Calculated properties

[optB88-vdW] BiMn2O5 (Pbam) (remark: in its own antiferromagnetic order): magnetic moment per atom = 0.00 μB/atom
[vdW-DF-cx] Heusler FeCo2Ge (Fm-3m, No. 225): magnetic moment per atom = 1.37 μB/atom; vs experiment: saturation moment per atom = 1.385 μB (full-Heusler)
[optB86b-vdW] YbB6 (Pm-3m): magnetic moment per atom = 0.00 μB/atom
[AM05] ZnGdCsTe3 (Cmcm, No. 63) (remark: in its own antiferromagnetic order): magnetic moment per atom = 0.00 μB/atom
[vdW-DF3-opt2] C15 Co2Ta: magnetic moment per atom = 0.20 μB/atom
[HSE] Mn3Ta2O8 (I41/a) (remark: in its own antiferromagnetic order): magnetic moment per atom = 0.00 μB/atom
[PBE0] TmPt2 (Fd-3m) (remark: 4f moments left out): magnetic moment per atom = 0.06 μB/atom
[revPBE+D3] rhombohedral CrBr3 (remark: D3 may have made this false): magnetic moment per atom = 0.75 μB/atom; vs experiment: saturation moment per atom = 0.75 μB (BiI3 type, saturation magnetization, easy axis c)
[r²SCAN0] Ga3Sc5 (P63/mcm, No. 193): magnetic moment per atom = 0.00 μB/atom
[AM05] delta-TiH2 (Fm-3m): magnetic moment per atom = 0.00 μB/atom
[revPBE] magnetoplumbite-type Fe12SrO19: magnetic moment per atom = 0.62 μB/atom; vs experiment: saturation moment per atom = 0.631 μB (M-type hexagonal ferrite, low temperature)
[AM05] ilmenite TiCoO3: magnetic moment per atom = 0.60 μB/atom
[r²SCAN+D4] URu2Si2 (I4/mmm): magnetic moment per atom = 0.46 μB/atom
[MS2] tetragonal RhTi: magnetic moment per atom = 0.00 μB/atom
[AM05] L12 Pt3Cr (Pm-3m, No. 221): magnetic moment per atom = 0.66 μB/atom; vs experiment: net moment = 0.63 μB/atom (from the magnetisation, on an annealed alloy)
[revPBE+D3] Ti5Ge3 (P63/mcm, No. 193): magnetic moment per atom = 0.00 μB/atom
[r²SCAN+D3] monoclinic Ni3Ta: magnetic moment per atom = 0.00 μB/atom
[RPBE] Co3S4 (Fd-3m, No. 227) (remark: in its own antiferromagnetic order): magnetic moment per atom = 0.00 μB/atom
[optB86b-vdW] A15 Cr3Si: magnetic moment per atom = 0.00 μB/atom
[B3LYP] Cu2O5S (C2/m, No. 12) (remark: in its own antiferromagnetic order): magnetic moment per atom = 0.00 μB/atom; vs experiment: CuS0.5O2.5 (alloy, C2/m): saturation moment per atom = 0.0575 μB (along b, 1.5 K, neutron diffraction)
[HSE] rock-salt NiO (remark: in its own antiferromagnetic order): magnetic moment per atom = 0.00 μB/atom
[r²SCANh] orthorhombic CoP: magnetic moment per atom = 0.15 μB/atom
[PBE+D3] monoclinic MnBiO3 (C2/c, No. 15): magnetic moment per atom = 0.80 μB/atom; vs experiment: saturation moment per atom = 0.72 μB (monoclinic distorted perovskite, ceramic, 5 K, magnetometry)
[HSE] Fe4LaSb12 (Im-3, No. 204) (remark: in its own antiferromagnetic order): magnetic moment per atom = 0.00 μB/atom
[RPBE] tongbaite (Cr3C2): magnetic moment per atom = 0.00 μB/atom
[vdW-DF2] UN (Fm-3m, No. 225): magnetic moment per atom = 0.91 μB/atom
[PBE+D3] Cu3Ba2O4Cl2 (I4/mmm, No. 139): magnetic moment per atom = 0.06 μB/atom
[r²SCAN] calcite-type VBO3: magnetic moment per atom = 0.40 μB/atom; vs experiment: net moment = 0.362 μB/atom (from static magnetisation)
[GGA-PBE] α-GdC2 (remark: in its own antiferromagnetic order): magnetic moment per atom = 0.00 μB/atom
[PBE0] Co3O4 (Fd-3m) (remark: in its own antiferromagnetic order): magnetic moment per atom = 0.00 μB/atom
[r²SCAN+U+rVV10] MoBr3 (Pmmn) (remark: in its own antiferromagnetic order): magnetic moment per atom = 0.00 μB/atom
[PBE+D3] NiTiSb (F-43m, No. 216): magnetic moment per atom = 0.00 μB/atom